When Pb3ZnS4 (P4/mmm) is calculated with PET-MAD-S 1.6 (machine-learned potential), the V/N is 24.8 Å³ per atom.
When bismuth niobate (P-1) (biaxial ε_∥ = -0.5%, (010) plane) is calculated with PBEsol, the V/N is 13.4 Å³ per atom. In experiments on unstrained BiNbO4 (P-1), the volume is 13.55 Å³/atom (diffraction).
When MgAgCl3 (R-3) is calculated with HSE06, the V/N is 22.7 Å³ per atom.
We ran MACE-MPA-0 (machine-learned potential) on Zr2CrIr2CuGa2 (P-4m2) and found that its V/N is 15.9 Å³ per atom.
When GaCoF6 (R-3) is calculated with PET-OMat-S (machine-learned potential), the V/N is 12.5 Å³ per atom.
We ran optPBE-vdW on MoPd4Ag (Pmmm) (biaxial ε_∥ = +1.2%, (010) plane) and found that its V/N is 15.9 Å³ per atom.
We ran r²SCAN+D3(BJ)-ATM on Si2C3 (Imma) and found that its V/N is 11.1 Å³ per atom.
When V2Rh2GaAl (P-6m2) is calculated with optPBE-vdW, the V/N is 14.0 Å³ per atom.
When Zr5W2 (R-3m) is calculated with HSE06, the V/N is 20.8 Å³ per atom.
We ran r2SCAN on Nb3Ru4Zn (R-3m) and found that its V/N is 15.1 Å³ per atom.
We ran r2SCAN on Au2PdAg (Fm-3m) and found that its V/N is 16.9 Å³ per atom.
We ran MACE-MPA-0 (machine-learned potential) on Ru3Ni2 (R-3m) and found that its V/N is 13.0 Å³ per atom.
When Sc2Rh4ZnPb (R-3m) is calculated with PBEsol, the V/N is 15.6 Å³ per atom.
We ran SevenNet-l3i5 (machine-learned potential) on Nb2Mo5 (I4/mmm) (-1.6% uniaxial strain along [110]) and found that its V/N is 16.5 Å³ per atom.
We ran r2SCAN on Cd2Mg3S3Se2 (Imm2) and found that its V/N is 25.0 Å³ per atom.
When MnAl6Ge2 (P-62m) is calculated with LDA, the V/N is 15.3 Å³ per atom.